Calculated properties

compound; symmetry; system; method; theoretical smallest direct gap [eV]; measured
Ge2SSe; Pm; +1% biaxial strain in the (001) plane; HSE06@PBE; 1.753; unstrained Ge2SSe (alloy, Pnma): smallest direct gap 1.38 eV (polarised absorption and photoreflectance)
GeSb2SeTe3; -; two-dimensional structure, +0.5% biaxial strain in its plane; PBE; 0.454; -
ordered Ge0.2Si0.8; C2/m; +1% uniaxial strain along [010]; LDA; 0.920; -
ordered In0.6Al0.4P; I-4m2; -; revPBE+D3; 1.373; In0.6Al0.4P (alloy, P63mc): band gap 2.23 eV (nanostructure, 300 K, photoluminescence)
InGaAlAs3; P3m1; -; AM05; 0.261; -
barium peroxide; I4/mmm; on the lattice of SrO2; HSE06; 4.127; -
HfPtS4; P3m1; -; LDA (VWN); 1.334; -
silicon dioxide; P6222; +2% biaxial strain in the (10-10) plane, other dimensions held; HSE06@PBE; 7.521; unstrained SiO2 (P42/mnm): optical gap 8.75 eV (single crystal, 290 K, optical absorption threshold)
YSc2N3; Cmcm; -0.75% uniaxial strain along [010]; HSE06; 1.546; -
O6Pb2SnZr; P4mm; -; PBE0@PBE; 4.401; -
ordered Sn0.5Si0.5O2; C2; -; PBE+D3(BJ); 2.895; -
AuInF4; Cmmm; -; B3LYP; 1.762; -
PbAl2HfO6; Imm2; -1% biaxial strain in the (010) plane; HSE06@PBE; 4.712; -
SnWO5; Pm; at 16 GPa; GLLB-SC; 2.345; -
Al3As2P; P3m1; +1.5% biaxial strain in the (11-20) plane, other dimensions held; PBEsol; 1.642; -
yttrium tantalate; Cmmm; -; r²SCAN0; 5.393; YTaO4 (C2/c): band gap 5.0 eV (transmittance)